PET-OMAD-S (machine-learned potential) predicts that pyrite-type SnN2 has an E_f of 0.22 eV/atom.
HSE gives orthorhombic AlZnTa2 [Amm2] a density of states within about 0.4 eV of the Fermi energy of 0.350 states/eV per atom.
rVV10 gives triclinic C4F12P2 [P-1] (at a pressure of 1 GPa) (remark: without LO-TO splitting) a highest optical phonon frequency at Γ of 1121 1/cm.
SCAN predicts that hexagonal SnNi2Zr [P63/mmc] has a computed E_g of 0.00 eV. As measured, SnNi2Zr (Heusler, Fm-3m) has a band gap of 0 eV (a metal, no gap).
r²SCAN gives trigonal MoMgTeO6 [P312] a volume per atom of 11.8 Å³ per atom. When MoMgTeO6 (P21212) is measured, the volume is 13.12 Å³/atom (296 K, diffraction).
HSE predicts that orthorhombic RuTi2Si2 [Immm] (+1.6% isotropic strain within the (001) plane) has a density of states within about 0.2 eV of the Fermi energy of 0.536 states/eV per atom, a ΔE vs. the undeformed cell of 11.26 meV/atom and a half-trace of the in-plane stress tensor (compression negative) of 7.283 GPa.
HSE gives rhombohedral Ga3GdO6 [R3] (under uniaxial strain of -2.4% in the [0001] direction) a maximum site-projected spin moment of 6.910 Bohr magnetons, a ΔE vs. the undeformed cell of 4.280 meV/atom and a tension-positive uniaxial stress of -5.331 GPa.
r2SCAN+rVV10 gives α-GeSe [Pnma] (-0.5% isotropic strain within the (001) plane) a lattice parameter a of 10.91 Å, a length of lattice vector b of 3.781 Å, a unit cell dimension c of 4.568 Å, a theoretical density of 5.342 g/cm3, an avg. NN distance r_NN of 2.556 Å and a smallest first-neighbour distance of selenium of 2.556 Å. When GeSe (orthorhombic alpha-GeSe, Pnma) is measured, a = 10.833, b = 3.836, c = 4.395 Å (single crystal, 250.7 K, Pnma setting, single-crystal XRD, on the paper's own axes). When unstrained GeSe (orthorhombic, Pnma) is measured, the density is 5.6 g/cm³ (298 K).
r²SCAN gives monoclinic YNa2SbTe4 [P2/m] a static ε_r of 37.2.
GGA-PBEsol gives tetragonal NbAs [I41md] (-2% isotropic strain within the (110) plane) a frequency of the lowest Γ-point optical mode (negative values denote imaginary frequencies) of 152.2 1/cm.
GGA-PBEsol gives tetragonal Ca3SrS4 [P4/mmm] a computed E_g of 2.18 eV.
HSE predicts that Al2In2PAs3 [C2/m] (+2.4% biaxial strain in the (001) plane) has a computed E_g of 0.00 eV.
r²SCAN predicts that hexagonal HgSrSi [P63/mmc] (under uniaxial strain of +1.6% in the [0001] direction) (remark: doubtful: the k-mesh, or the interpolation on it, may be too coarse) has a lattice parameter a of 4.480 Å, a smallest first-neighbour distance of mercury of 2.586 Å, a distance from Hg to its farthest first-shell neighbor of 2.586 Å and a mean transverse strain ε_trans of -0.213 %.
r²SCAN predicts that Ag2InGaSe2Te2 [C2] (+3% biaxial strain in the (001) plane, other dimensions held) (remark: without LO-TO splitting) has a highest optical phonon frequency at Γ of 203 1/cm.
PET-OMAD-S (machine-learned potential) predicts that monoclinic HfMg2O4 [C2/m] has a volume per atom of 12.7 Å³ per atom.
PET-MAD-S 1.6 (machine-learned potential) gives rhombohedral AlBN2 [R3m] (at a pressure of 10 GPa) a volume per atom of 7.9 Å³ per atom.
MACE-MPA-0 (machine-learned potential) gives rhombohedral HfSc2CaO6 [R-3] a volume per atom of 14.4 Å³ per atom.
HSE gives orthorhombic PdFe3B2 [Fmm2] a density of states within about 0.2 eV of the Fermi energy of 0.291 states/eV per atom, a spin polarisation near the Fermi level of -12.28 % and a maximum site-projected spin moment of 3.187 Bohr magnetons.
SevenNet-l3i5 (machine-learned potential) predicts that monoclinic TlK2RbBr4 [P2/m] has a bulk modulus of 14 GPa.
HISS gives tetragonal InZnRh2 [P4/mmm] a computed E_g of 0.00 eV.
GGA-PBEsol gives tetragonal CaNa2SiSe4 [I-42m] a static ε_r of 14.1.
GGA-PBEsol gives CuAl2-type Fe2B (at a pressure of 4 GPa) a net magnetization of 1.04 μ_B/atom. In the lab, Fe2B (I4/mcm) at ambient pressure shows a saturation moment per atom of 1.27 μB (extrapolated to 0 K).
MACE-MPA-0+D3(BJ) (machine-learned potential) gives CdI2-type VI2 [P-3m1] (-1.5% uniaxial strain along [1-100]) a volume per atom of 32.2 Å³ per atom.
WC gives monoclinic CaSrGe2Se4 [P2/m] (+1.2% isotropic strain within the (001) plane) a volume per atom of 25.6 Å³ per atom.
GGA-PBEsol gives Li2Ta2SeS3 [P3m1] (-1.5% uniaxial strain along [1-100]) a ΔE vs. the undeformed cell of 2.112 meV/atom and a tension-positive uniaxial stress of -2.873 GPa.
HSE predicts that TaRu3Al2 [Cmmm] has a computed E_g of 0.00 eV.
r²SCAN gives monoclinic SnSi5As8 [Pm] a theoretical density of 4.239 g/cm3, an avg. NN distance r_NN of 2.373 Å, a lattice parameter a of 10.04 Å, a length of lattice vector b of 3.757 Å, a unit cell dimension c of 10.15 Å and an angle β between the conventional lattice vectors a and c of 118.7 °.
GGA-PBEsol gives NaCu2Ag3Cl6 [C2] an E_f of -0.64 eV/atom.
PET-OMat-S (machine-learned potential) predicts that orthorhombic PtCoW2 [Pmm2] has an E_f of -0.06 eV/atom.
r²SCAN predicts that MgSc2O [R3m] has a density of states within about 0.2 eV of the Fermi energy of 0.733 states/eV per atom, an average Fermi velocity of 2.863 10⁵ m/s, a ħω_p (directional average) of 3.604 eV, an ω_p (basal plane) of 4.095 eV, an ω_p ∥ c of 2.332 eV and a direction-averaged ρλ of 13.09 10⁻¹⁶ Ω m².
PET-OMat-S (machine-learned potential) gives NbPtSi [P63mc] a bulk modulus of 184 GPa.
r²SCAN gives tetragonal CuMoTi [P4/nmm] (+1.5% isotropic strain within the (100) plane) a volume per atom of 14.7 Å³ per atom.